According to DFT (PBEsol), a neutral Pt vacancy (next to 3 Ag and 9 Pt) in Pt4Ag (space group R-3m) (35-atom cell, Ag-rich) has a formation energy of 1.31 eV.
At the TM level, a neutral missing lithium atom in double perovskite Ba$_{2}$LiOsO$_{6}$ (supercell of 40 atoms) shows a density of states within about 0.4 eV of the Fermi level of 0.472 states/eV per atom.
According to DFT (r2SCAN), a neutral indium antisite on the aluminum site in Li$_{2}$InAlSe$_{4}$ (space group #121) (40 atoms per supercell, pure elements as reference) has a formation energy of 0.88 eV.
At the DFT (PBEsol) level, antimony-site bismuth in Ag$_{2}$SnSbTe$_{4}$ (space group #10) (1-in-4 replacement) shows a density of states within about 0.4 eV of the Fermi level of 0.330 states/eV per atom.
According to SCAN0, Zr$_{6}$CI$_{12}$ (space group #148) (remark: doubtful) has a calculated widest gap near the Fermi level of 1.493 eV.
At the r2SCAN+rVV10 level, Y$_{2}$Ga$_{2}$ICl$_{7}$ (space group #1) (remark: doubtful) shows a mean electron effective mass of 1.45 m_e.
According to hybrid DFT (HSE06), MnFe$_{2}$Al$_{3}$ (space group #123) has a calculated band gap of 0.00 eV.
According to DFT (PBEsol), K2TeCl4I2 (space group I4/mmm) has a median energy of the optical transitions of 4.459 eV.
According to WC, magnesium peroxide (space group #205) has a calculated widest gap near the Fermi level of 3.827 eV and a calculated gap between filled and empty levels of 3.827 eV. When MgO2 (Pa-3) is measured, the optical gap is 4.41 eV (nanostructure, UV-Vis absorption).
According to PET-MAD-S 1.6 (machine-learned potential), the (010) BaSrGe$_{2}$ surface (space group #26) (film thickness 12.5 Å) has a surface energy of 0.72 J/m2.
According to r2SCAN+D3(BJ)+SOC, the (110) Ag$_{3}$Cu$_{2}$ surface (space group #99) (film thickness 6.1 Å) (remark: doubtful) has a density of states within about 0.2 eV of the Fermi level of 0.246 states/eV per atom.
At the hybrid DFT (HSE06) level, the (110) surface of HfPdCuIn (space group F-43m) (13.6 Å film) shows a work function of 4.25 eV.
According to DFT (PBEsol), Sc$_{2}$ZrNiCu$_{2}$Ga$_{3}$ (space group #38) has a formation energy of -0.58 eV/atom.
According to hybrid DFT (HSE06), the (010) surface of HNiOCl (space group R3m) (6.5 Å film) has a net magnetic moment of 0.50 μB/atom.
According to EAM (force field), the (11$\bar{2}$0) Co$_{4}$NiCu$_{2}$ surface (space group #166) (film thickness 4.9 Å) has a surface energy of 2.07 J/m2.
At the DFT (PBEsol) level, gallium-site tin in IrPdCuGa (space group #216) (1-in-8 replacement) shows a density of states within about 0.4 eV of the Fermi level of 0.383 states/eV per atom.